Task: estimate the PBE result for Co2RhNb (P4/mmm) (remark: doubtful: it includes the strain energy of another functional's geometry).
Answer: formation enthalpy -0.23 eV per atom

Q: What does MS2 give for InBN2 (P-4m2) (remark: doubtful: it includes the strain energy of another functional's geometry)?
A: The formation enthalpy is 0.01 eV per atom.

Task: estimate the PBEsol+D3 result for Cd2HgSSe2 (I-4m2).
Answer: formation enthalpy -0.47 eV per atom

Q: What does PBE give for rock-salt LaSe (Fm-3m)?
A: The formation enthalpy is -1.97 eV per atom.
As measured, it has a formation enthalpy of -405 kJ/mol (cubic, 298 K).

Task: estimate the revPBE result for WCSi (I4mm).
Answer: formation enthalpy 0.47 eV per atom

Q: What does PBE+D3 give for CaMg3O4 (Pm-3m)?
A: The formation enthalpy is -2.66 eV per atom.

Q: What does PBEsol give for WMo5Pt2 (P-4m2)?
A: The formation enthalpy is -0.12 eV per atom.

Q: What does LDA give for AlBNP (P3m1)?
A: The formation enthalpy is -0.91 eV per atom.

Q: What does PET-OMAD-S (machine-learned potential) give for Sr4TeSe3 (Pm-3m)?
A: The formation enthalpy is -1.96 eV per atom.

Q: What does PBEsol give for Al2MoV3N2 (P3m1)?
A: The formation enthalpy is -0.75 eV per atom.

Task: estimate the rev-vdW-DF2 result for Hf2MoC2N (I4mm) (remark: doubtful: it includes the strain energy of another functional's geometry).
Answer: formation enthalpy -1.05 eV per atom

Q: What does PBE give for W2CSi (Pmm2)?
A: The formation enthalpy is 0.11 eV per atom.

Task: estimate the r2SCAN result for NiZr2 (I4/mcm).
Answer: formation enthalpy -0.31 eV per atom
Experimentally, NiZr2 (I4/mcm) has a formation enthalpy of -112 kJ/mol (powder, calorimetry).

Q: What does PW91 give for TaWMoN3 (P3m1) (remark: doubtful: it includes the strain energy of another functional's geometry)?
A: The formation enthalpy is -0.72 eV per atom.

Task: estimate the PBEsol result for HfZrGeSi (P4/mmm).
Answer: formation enthalpy -0.70 eV per atom

Task: estimate the LDA result for TaWN (P3m1).
Answer: formation enthalpy -0.61 eV per atom